Calculations on Ba$_3$B$_2$As$_4$ in P2$_1$2$_1$2$_1$ (biaxially strained by +1% in the (010) plane) with SevenNet-l3i5+D3(BJ) (machine-learned potential) yield a mean atomic volume of 31.0 A^3/atom.

With LDA, we obtain for YTaO$_4$ in P2/c a mean atomic volume of 11.7 A^3/atom. Experiment gives it a volume of 12.25 Å³/atom (diffraction).

With r2SCAN+rVV10, we obtain for NbS$_2$ in P$\bar{3}$m1 a mean atomic volume of 19.6 A^3/atom.

Calculations on beta-GaS in P6$_3$/mmc (biaxially strained by -2.25% in the (0001) plane) with LDA yield a mean atomic volume of 20.0 A^3/atom. As measured, unstrained GaS (P63/mmc) has a volume of 21.57 Å³/atom (diffraction).

Calculations on K$_3$CoF$_6$ in Fm$\bar{3}$m with PBEsol yield a mean atomic volume of 16.6 A^3/atom.

With PBEsol, we obtain for H2CdGeO4 in Pm a mean atomic volume of 8.9 A^3/atom.

Calculations on rocksalt InN in Fm$\bar{3}$m (biaxially strained by -0.75% in the (001) plane) with PBEsol yield a mean atomic volume of 12.4 A^3/atom. As measured, unstrained InN (P63mc) has a volume of 15.39 Å³/atom (diffraction).

Calculations on tetragonal Cu$_2$HgI$_4$ (under uniaxial strain of +1.2% in the [110] direction) with PET-MAD-S 1.6+D3(BJ) (machine-learned potential) yield a mean atomic volume of 32.1 A^3/atom. As measured, unstrained Cu2HgI4 (I-42m) has a volume of 32.45 Å³/atom (diffraction).

With LDA, we obtain for 3R-CuAlO$_2$ a mean atomic volume of 9.6 A^3/atom. In the lab, CuAlO2 (R-3m) shows a volume of 10.04 Å³/atom (diffraction).

With PET-OMat-S (machine-learned potential), we obtain for InGaPAs in R3m a mean atomic volume of 25.1 A^3/atom.

Calculations on 33R-SiC with PET-MAD-S 1.6 (machine-learned potential) yield a mean atomic volume of 10.4 A^3/atom. When SiC (P3m1) is measured, the volume is 10.34 Å³/atom (diffraction).

With PET-OMat-S (machine-learned potential), we obtain for Hf4AlN3 in P63/mmc a mean atomic volume of 13.8 A^3/atom.

With PET-OMat-S (machine-learned potential), we obtain for Pt$_5$PdGe$_2$Si in Amm2 (under uniaxial strain of +1.5% in the [010] direction) a mean atomic volume of 15.5 A^3/atom.

Calculations on Cu$_3$S$_2$Se in P$\bar{6}$m2 (biaxially strained by -3% in the (0001) plane) with PBEsol yield a mean atomic volume of 16.5 A^3/atom.

With PBE+U, we obtain for CuMnV$_2$O$_6$ in R3 a mean atomic volume of 10.9 A^3/atom.

Calculations on CuAu-ordered Al$_{0.5}$Ga$_{0.5}$N with LDA yield a mean atomic volume of 10.7 A^3/atom.